First-principles data

Within PBE+D4, AgZn3 in P-6m2 (remark: doubtful) is found to have a density of states within about 0.2 eV of the Fermi level of 0.202 states/eV per atom and a mean Fermi velocity of 12.35 10⁵ m/s.

Nb4ZrN5 in Immm was studied in r2SCAN+rVV10, where its density of states within about 0.2 eV of the Fermi level equals 0.353 states/eV per atom.

Within PBEsol, NiCrLa$_2$O$_6$ in R$\bar{3}$ is found to have a density of states within about 0.2 eV of the Fermi level of 0.583 states/eV per atom, a spin polarisation near the Fermi level of 99.94 % and a largest spin moment on one atom of 1.758 μB.

SnTiSe$_4$ in P2/m (at 4 gigapascals) was studied in LDA, where its density of states within about 0.2 eV of the Fermi level equals 0.296 states/eV per atom.

C11b tungsten disilicide was studied in LDA, where its density of states within about 0.2 eV of the Fermi level equals 0.081 states/eV per atom.

Y3Ti3Al2C2 in P4mm was studied in PBE, where its density of states within about 0.2 eV of the Fermi level equals 0.709 states/eV per atom.

TaHfSi$_2$ in Immm was studied in PBEsol, where its density of states within about 0.2 eV of the Fermi level equals 0.404 states/eV per atom and its mean Fermi velocity equals 6.530 10⁵ m/s.

MnAuSb in F-43m (on the lattice of MnPtSb) was studied in revPBE, where its density of states within about 0.2 eV of the Fermi level equals 0.430 states/eV per atom, its mean Fermi velocity equals 4.751 10⁵ m/s, its spin polarisation near the Fermi level equals -38.67 % and its largest spin moment on one atom equals 4.127 μB. Experiment gives unstrained MnAuSb (F-43m) an ordered moment of 4.2 μB (for Mn).

Within PBE, Cu$_2$MgSiO$_4$ in P$\bar{3}$m1 (remark: doubtful) is found to have a density of states within about 0.2 eV of the Fermi level of 0.362 states/eV per atom.

VN (vanadium mononitride) in P6$_3$/mmc (-1% (0001) biaxial strain) was studied in PBEsol, where its density of states within about 0.2 eV of the Fermi level equals 0.354 states/eV per atom, its mean Fermi velocity equals 2.784 10⁵ m/s, its energy relative to the unstrained cell equals 4.081 meV/atom and its mean in-plane stress, positive in tension equals -7.943 GPa.

Al$_2$AsN in Cm (+0.5% (010) biaxial strain) was studied in PBEsol, where its density of states within about 0.2 eV of the Fermi level equals 0.044 states/eV per atom, its energy relative to the unstrained cell equals 0.400 meV/atom and its mean in-plane stress, positive in tension equals 0.785 GPa.

MoReO$_6$ in P4/mmm was studied in LDA, where its density of states within about 0.2 eV of the Fermi level equals 0.152 states/eV per atom, its shear modulus (Hill average) equals 129.9 GPa, its Young's modulus (Hill average) equals 333.1 GPa, its elastic constant C11 equals 421.5 GPa, its elastic constant C12 equals 287.5 GPa and its elastic constant C13 equals 52.56 GPa.